skinnerite (Cu3SbS3): calculated and measured properties

### Formation energy
| source | value | notes |
|---|---|---|
| r2SCAN | -0.265 eV/atom | calculated |
| measured | -219 kJ/mol, or -0.3243 eV/atom | formation enthalpy, powder, 298 K, EMF with a Cu+ solid electrolyte |

### Density
| source | value | notes |
|---|---|---|
| r2SCAN | 5.09 g/cm³ | calculated |
| measured | 5.1 g/cm³ | skinnerite, calculated from X-ray cell |
| measured | 5.07 g/cm³ | skinnerite, monoclinic, single crystal |